First-principles data

U3BC3 (P4/mmm)
functional: r2SCAN
largest atomic moment: 1.31 μB
magnetisation: 0.00 T
size of the spin polarisation at Fermi level: 0.0 %
lead of parallel spins over the best other order: -20 meV per magnetic atom

LiO2 (R-3m)
functional: r2SCAN+rVV10
shear modulus: 29 GPa
Young's modulus: 75 GPa

SbOF (Cmcm)
functional: PBE
density: 4.42 g/cm³
energy above competing phases: 33 meV/atom
cohesive energy: 4.07 eV/atom

Li2PbF6 (P-31m)
functional: an optimally tuned hybrid with spin-orbit coupling
calculated band gap: 8.19 eV

KNaO (P4/nmm)
functional: r2SCAN+U
net magnetic moment: 0.00 μB per atom

TiSn2O4 (P2_1/c)
functional: r2SCAN+rVV10
net magnetic moment: 0.00 μB per atom

alpha-NiMoO4 (C2/m)
functional: r2SCAN+U
remark: the magnetic order is undecided
largest atomic moment: 1.69 μB
magnetisation: 0.00 T
lead of parallel spins over the best other order: 0.0 meV per magnetic atom
observed: ordered moment = 1.62 μB (for Ni, 1.5 K, neutron powder diffraction)

Li2BeSiO4 (Pc)
functional: r2SCAN
bulk modulus: 116 GPa